Computed values

Q: What does r2SCAN give for α-Ta2C [P-3m1]?
A: The volume per atom is 14 A^3/atom.
Experiment gives Ta2C (P-3m1) a volume of 13.77 Å³/atom (293 K, diffraction).

Q: What does r2SCAN give for AgCuAl3 [P3m1]?
A: The density of states N(E) averaged over approximately EF ± 0.2 eV is 0.240 states/eV per atom.

Q: What does PET-OMAD-S (machine-learned potential) give for cubic dilithium sulfide?
A: The Hill-averaged shear modulus GH is 31.25 GPa, the polycrystalline Young's modulus (Hill) is 73.42 GPa, the C11 is 78.80 GPa, the C12 is 17.05 GPa, the C44 is 31.50 GPa and the frequency of the highest optical mode at Γ in the computed cell is 496.3 cm⁻¹.

Task: estimate the PBE result for zinc-blende CdTe [F-43m] (-3% uniaxial strain along [001]).
Answer: volume per atom 36 A^3/atom
When unstrained CdTe (F-43m) is measured, the volume is 34.01 Å³/atom (diffraction).